crystal, space group, system, method, remark, result, measured
Fe3Se3Tl, P6_3/m, no spin, PBE, -, N(E) within ~0.4 eV of E_F 1.304 states/eV per atom; total energy with respect to the ferromagnetically initialised solution 237.4 meV per Fe atom, -
SeTeZn2, P-4m2, -1% biaxial strain in the (100) plane, mBJ, -, theoretical energy gap 2.1 eV, "unstrained ZnSe0.5Te0.5 (alloy, F-43m): band gap = 2.12 eV"
Pb7S6Se, C2/m, +2% uniaxial strain along [001], mBJ, doubtful, average electron effective mass 0.22 m0, -
Ge5SnTe6, Pm, -, PBEsol, doubtful: the gap is so narrow that the bands may be inverted, directionally averaged hole effective mass (harmonic mean) 0.069 m0, -
GeS3Sn2, P-3m1, -, r2SCAN, -, atomic volume 23 Å^3/atom, -
In2SSe, Pm, -, r2SCAN+rVV10, doubtful: it includes the strain energy of another functional's geometry, formation enthalpy -0.7 eV/atom, -
PbSSnTe, R3m, at 1.5 GPa, rev-vdW-DF2, -, length of lattice vector a 4.314 Å; unit-cell edge length c 21.02 Å; crystallographic density D_x 7.140 g cm⁻³; mean nearest-neighbour distance 2.979 Å; volume change -2.943 %, -
SSeSn4Te2, Pm, -, PET-OMAD-S (machine-learned potential), without LO-TO splitting, maximum zone-center phonon frequency (no LO-TO splitting) 226 cm-1, -
MoNbS4, P-6m2, -1.5% uniaxial strain along [11-20], PBE+D2, -, theoretical energy gap 0.0 eV, -
simple cubic Bi, Pm-3m, -, PET-OMAD-S (machine-learned potential), -, longitudinal wave speed c_L in a polycrystal 2.669 km/s; polycrystalline shear wave velocity 1.414 km/s; elastic Debye temperature θ_D 146.2 K, "Bi (R-3m): longitudinal speed of sound = 2.18 km/s (bulk (plate) velocity), transverse speed of sound = 1.1 km/s (polycrystal, 293 K); Bi (rhombohedral, R-3m): Debye temperature = 120 K (calorimetric)"
FeNiB, Ima2, +2.4% uniaxial strain along [010], PBEsol, -, length of lattice vector a 4.157 Å; length of lattice vector b 5.107 Å; unit-cell edge length c 4.922 Å; crystallographic density D_x 7.967 g cm⁻³; mean nearest-neighbour distance 2.107 Å; distance from iron to the closest atom in its first coordination shell 2.127 Å, -
In3Al3P2Sb4, P3m1, at 1 GPa, PBEsol, -, atomic volume 28 Å^3/atom, -
CuAu-ordered Ga2PAs, P-4m2, on the lattice of Al2PAs, GFN1-xTB (tight binding), -, polycrystalline shear modulus in the Voigt-Reuss-Hill approximation 37.62 GPa; VRH-averaged elastic modulus E 99.35 GPa; elastic constant C11 151.2 GPa; elastic constant C12 50.68 GPa; elastic constant C13 75.43 GPa; elastic constant C33 124.2 GPa, -
GeLi2O6Te, R3, -1% biaxial strain in the (11-20) plane, PET-OMat-S (machine-learned potential), -, strain-induced change in total energy 1.928 meV atom⁻¹; mean in-plane normal stress in the tension-positive convention -3.282 GPa, -
beta-quartz GeO2, -, -, SevenNet-l3i5 (machine-learned potential), -, atomic volume 17 Å^3/atom, GeO2 (P42/mnm): volume = 9.21 Å³/atom (diffraction)
LaSc, P4/mmm, +2% biaxial strain in the (001) plane, optB88-vdW, -, theoretical energy gap 0.0 eV, -
As2Co2Dy, P3_221, -, PBE, -, atomic volume 17 Å^3/atom, -
Al2CoCu, P4/mmm, -, PBEsol, doubtful: it includes the strain energy of another functional's geometry, formation enthalpy -0.4 eV/atom, -
In2N5Sc3, R-3m, +1.6% biaxial strain in the (0001) plane, PBEsol, doubtful: the differences between the cells may be largely numerical noise or rounding, average electron effective mass 0.38 m0, -
CGe3Si4, P-43m, "+3% biaxial strain in the (001) plane, other dimensions held", PBE, -, N(E_F) 0.055 states/eV per atom, -
zinc blende BP, -, -, PBE+D3(BJ), -, mean clamped-ion dielectric constant 9.180; mean long-wavelength refractive index 3.030; extraordinary minus ordinary refractive index 0.000, "electronic permittivity = 8.2 (zinc-blende), refractive index = 2.98 (single crystal, Brewster angle at 778 nm)"
Al3InO6, Cm, "-2.25% biaxial strain in the (100) plane, other dimensions held", WC, -, average electron effective mass 0.36 m0, -
ZrTiGe4O12, C2, +1.2% shear strain between [001] and [010], PBE, doubtful, average electron effective mass 1.73 m0, -
Mg3S7SeZn5, P3m1, -, PBEsol, without LO-TO splitting, maximum zone-center phonon frequency (no LO-TO splitting) 415 cm-1, -